Computed values

Compound	Symmetry	Case	Functional	Remark	Result	experiment
orthorhombic F (elemental fluorine)	Fmmm	-	r2SCAN0	-	computed smallest direct gap 7.375 eV	-
tetragonal Cd3Se4Sn	I-42m	-	PBE0-1/3	-	computed smallest direct gap 3.223 eV	-
hexagonal N (elemental nitrogen)	P6_3/mmc	at 1.5 GPa	DD-PBE0	-	computed smallest direct gap 13.37 eV; median energy of the optical transitions 18.63 eV	N2 (Pa-3): optical gap = 8.5 eV (film, 6 K, VUV absorption)
tetragonal CuPS3	P4_2/mnm	at 1 GPa	HSE06	-	computed smallest direct gap 2.528 eV; hole mass (harmonic mean over directions) 1.195 m_e	CuPS3 (P42/mnm) at ambient pressure: band gap = 2.2 eV (298 K, UV-vis diffuse reflectance)
tetragonal Al7PSb6	I-4m2	ε = +1.5% along [100], all other strain components zero	N12	-	computed smallest direct gap 0.794 eV	-
monoclinic PdS2SeSi	C2/m	-	HSE06	-	computed smallest direct gap 2.387 eV	-
rhombohedral Al6AsN5	R3	-	DD-RSH-CAM	-	computed smallest direct gap 3.498 eV	-
LiScHf2O6	R3	on the lattice of LiScPb2O6	TASK	-	computed smallest direct gap 5.982 eV	-
powellite (calcium molybdenum oxide)	-	under +6.75% shear between [110] and [001]	GW (G0W0 from PBE)	-	computed smallest direct gap 5.581 eV	unstrained CaMoO4 (tetragonal scheelite, I41/a): band gap = 3.79 eV (powder, UV-vis diffuse reflectance)
orthorhombic CdHgMgSe3	C222_1	-	PBEsol+D3(BJ)	doubtful: this method may have relaxed the cell to another structure than the given one	computed smallest direct gap 1.014 eV	-
rhombohedral AlCd2In3S8	R-3m	-	HSE06	-	computed smallest direct gap 2.546 eV	-
PbGeP2	I-42d	-	r2SCAN	doubtful: the gap is so narrow that the bands may be crossed or inverted	computed smallest direct gap 0.256 eV	-